Computed values

[WC] WVO₄ (Cmmm), (0 1 0) surface plane, 3.4 Å film: net magnetization = 0.4 μB per atom
[r²SCAN] Cs₂MnF₆ (Fm-3m): net magnetization = 0.3 μB per atom
[GGA-PBEsol] bcc Fe (Im-3m), (001) surface, 18.5 Å film: net magnetization = 2.3 μB per atom
[GGA-PBE] CoNiCu (I4mm), (1 0 0) surface plane, 6.2 Å film: net magnetization = 0.8 μB per atom
[PBE+D3(BJ)] MnCo₂O₆ (C2/m): net magnetization = 0.5 μB per atom
[GGA-PBEsol] Pd, film, in (001) orientation,, about 10 Å thick, with Co for the outermost Pd: net magnetization = 1.0 μB per atom
[GGA-PBEsol] Mn₂RuPtP₂ (Pmn2₁), (1 0 0) surface plane, 5.4 Å film: net magnetization = 1.1 μB per atom
[GGA-PBE] Cd₃MnZn₂O₆ (Cm): net magnetization = 0.4 μB per atom
[GGA-PBEsol] FeCoNi, film, in (100) orientation,, about 12 Å thick ({0001} on the underlying hexagonal axes), with Pt for the outermost Co: net magnetization = 1.2 μB per atom
[GGA-PBE] CoPtNi (P3m1), (11-20) surface plane, 6.6 Å film: net magnetization = 1.0 μB per atom
[PW91] CoCu (P-6m2): net magnetization = 0.8 μB per atom
[GGA-PBEsol] L12 Fe₃Pt (Pm-3m): net magnetization = 2.0 μB per atom [observed: Fe0.75Pt0.25 (alloy, Fm-3m): saturation moment per atom 2.2 μB (magnetization)]
[DFT-LDA] PdNi₃ (Pmmn), (1 0 0) surface plane, 4.1 Å film: net magnetization = 0.6 μB per atom
[GGA-PBEsol] TiVO₄ (I-4m2), (1 0 0) surface plane, 5.6 Å film: net magnetization = 0.1 μB per atom
[GGA-PBEsol] NbV, film, in (010) orientation,, about 14 Å thick ({110} on the underlying cubic axes), with Cr for the outermost V: net magnetization = 0.1 μB per atom
[GGA-PBEsol] CoCu₂ (I4/mmm), (1 1 0) surface plane, 5.2 Å film: net magnetization = 0.6 μB per atom